Simulation summary

Task: estimate the r2SCAN result for HfZrN2O (No. 107) (pressure: 6 GPa).
Answer: atomic volume 16.9 Å^3/atom

Task: estimate the optB88-vdW result for Ba2LaTaO6 (No. 12).
Answer: atomic volume 16.4 Å^3/atom

Q: What does LDA give for BaPtIn3 (No. 107)?
A: The atomic volume is 25.3 Å^3/atom.

Q: What does vdW-DF2 give for KAgC2 (P4/mmm)?
A: The atomic volume is 25.1 Å^3/atom.

Task: estimate the LAK result for Mg3Au3Ge (R-3m).
Answer: atomic volume 20.1 Å^3/atom

Task: estimate the r2SCAN result for Nb4VCrMn6 (No. 139).
Answer: atomic volume 13.2 Å^3/atom

Task: estimate the WC result for Mg2HgZnS4 (P3m1) (at 1 GPa).
Answer: atomic volume 22.1 Å^3/atom

Task: estimate the PBEsol result for La4GaPS2 (No. 10).
Answer: atomic volume 26.3 Å^3/atom

Q: What does PET-OMat-S (machine-learned potential) give for YZrIr2Al (No. 119)?
A: The atomic volume is 20.1 Å^3/atom.

Task: estimate the PET-MAD-S 1.6 (machine-learned potential) result for Mg6Pd2Al (No. 164).
Answer: atomic volume 17.9 Å^3/atom

Measurements on NaH2N (Fddd) find a volume of 11.79 Å³/atom (diffraction).
Q: What does SG4 give for NaH2N (P21/m)?
A: The atomic volume is 9.5 Å^3/atom.

Q: What does SOGGA give for Sn5GeSi3C (Cm) (-4.5% biaxial strain in the (001) plane)?
A: The atomic volume is 23.1 Å^3/atom.